Computed values

According to r2SCAN+rVV10, Cd1 Mo1 Te2 in No. 167 has a magnetic moment of 0.00 μB per atom. According to DFT (r2SCAN), B8 Zr1 in No. 8 has a density of 3.98 g/cm³, an energy above competing phases of 111 meV/atom and a cohesive energy of 6.38 eV/atom. According to DFT (r2SCAN), Fe17 Mg6 N1 O31 Zn1 in No. 1 has a formation energy of -1.92 eV per atom. According to DFT (r2SCAN), LaF3 in P63/m has a bulk modulus of 54 GPa. When LaF3 (tysonite, P-3c1) is measured, the bulk modulus is 104.9 GPa. At the r2SCAN+rVV10 level, Fe1 I1 Mn1 Se2 in No. 160 shows a density of 5.12 g/cm³, an energy above competing phases of 55 meV/atom and a cohesive energy of 3.62 eV/atom. At the DFT (r2SCAN) level, Cr1 In1 Mn1 Sb1 Ti4 in No. 25 shows a shear modulus of 42 GPa and a Young's modulus of 110 GPa. At the r2SCAN+rVV10 level, Te5 V1 Y2 in No. 63 (remark: the magnetic order is undecided) shows a largest atomic moment of 2.22 μB, a magnetisation of 0.12 T, a size of the spin polarisation at Fermi level of 62 % and a lead of parallel spins over the best other order of 0.0 meV per magnetic atom. At the DFT (r2SCAN) level, a (0001)-oriented surface of La2 Mo1 O6 in No. 148 shows a surface energy of 0.17 J/m². At the r2SCAN+rVV10 level, C2 Cu4 Mn1 S2 in No. 1 shows a volume of 14.3 Å³ per atom. According to an optimally tuned hybrid (PBE-based), coesite (silicon(IV) oxide) in No. 15 has a calculated excess of the least direct gap over the band gap, by the optimally tuned hybrid of 0.20 eV, a tuned share of exact exchange at short range of 39.5 % and a spread of the Wannier function that it's tuned on of 1.36 Å². According to r2SCAN+rVV10, ZnAl2S4 in I-4 (no spin) has a volume of 20.5 Å³ per atom. In the lab, ZnAl2S4 (Fd-3m) shows a volume of 17.88 Å³/atom (diffraction). According to r2SCAN+rVV10, H6 Sr1 Ti2 in No. 14 has a magnetic moment of 0.00 μB per atom. According to r2SCAN+rVV10, O5 Pb2 Zr1 in No. 4 has a formation energy of -2.09 eV per atom. According to hybrid DFT (HSE06), Al3 Ba2 La4 O18 Ti2 W1 in No. 147 has a largest atomic moment of 1.16 μB and a magnetisation of 0.10 T. At the r2SCAN+U+rVV10 level, TiSnO2 in Cmc21 shows a volume of 14.9 Å³ per atom. According to DFT (r2SCAN), N3 Th1 V1 in No. 160 has a volume of 11.9 Å³ per atom. At the DFT (r2SCAN) level, Os2 Ru2 Sb2 Ti3 in No. 166 shows a magnetic moment of 0.00 μB per atom. At the r2SCAN+U level, Fe1 Mo1 O3 in No. 12 shows a density of 5.43 g/cm³ and an energy above competing phases of 28 meV/atom. According to r2SCAN+rVV10, Bi2SbTe5 in C2/m has a magnetic moment of 0.00 μB per atom. At the r2SCAN+rVV10 level, In3 S4 Sb1 in No. 122 shows a formation energy of -0.59 eV per atom. According to DFT (r2SCAN), a (210)-oriented surface of gallium sesquioxide in No. 229 (remark: may be polar) has a surface energy of 1.01 J/m². At the DFT (r2SCAN) level, Ga2 Mo1 Si1 in No. 129 shows a volume of 17.4 Å³ per atom. According to hybrid DFT (HSE06), O8 Ti5 in No. 1 has a volume of 10.8 Å³ per atom. According to DFT (PBEsol), Co3B2 in Pnnm (remark: the magnetic order is undecided) has a magnetic moment of 0.34 μB per atom. At the DFT (r2SCAN) level, Ge1 Ta4 in No. 139 shows a density of 14.94 g/cm³, an energy above competing phases of 172 meV/atom, a cohesive energy of 7.23 eV/atom and a states at Fermi level of 0.75 per eV per atom. According to r2SCAN+rVV10, Ge1 S6 Si1 Sn1 in No. 2 has a density of 3.18 g/cm³, an energy above competing phases of 67 meV/atom and a cohesive energy of 3.91 eV/atom. According to DFT (r2SCAN), antimony dioxide in No. 160 has a density of 5.15 g/cm³, an energy above competing phases of 145 meV/atom and a cohesive energy of 4.10 eV/atom. In the lab, SbO2 (cervantite, Pna21) shows a density of 6.641 g/cm³ (calculated from X-ray cell). In the lab, SbO2 (phase not stated) shows a cohesive energy of 4.1853 eV per atom (0 K). At the r2SCAN+DMFT at 600 K with a fixed double counting level, Al3 C3 Mn4 Nb2 in No. 63 (double counting: fixed, bands: r2scan, kelvin: 600) shows a magnetic ions' share of the states at the poorer edge of the gap by DMFT, taken as 0 if there is no gap or a wide band sets it of 0.00 %. According to DFT (r2SCAN), Sr3CoNbN4 in P21/c has a formation energy of -0.95 eV per atom. According to PBEsol+DMFT at 600 K with a fixed double counting, Tc1 Th2 V3 in No. 166 (double counting: fixed, kelvin: 600) has a magnetic ions' share of the states at the poorer edge of the gap by DMFT, taken as 0 if there is no gap or a wide band sets it of 0.00 %. According to DFT (r2SCAN), Be4 Co2 Rh3 in No. 139 has a bulk modulus of 207 GPa. According to r2SCAN+rVV10, Ge3SiTe5 in P-3 has a density of 5.69 g/cm³, an energy above competing phases of 6 meV/atom, a cohesive energy of 3.35 eV/atom and a states at Fermi level of 0.18 per eV per atom.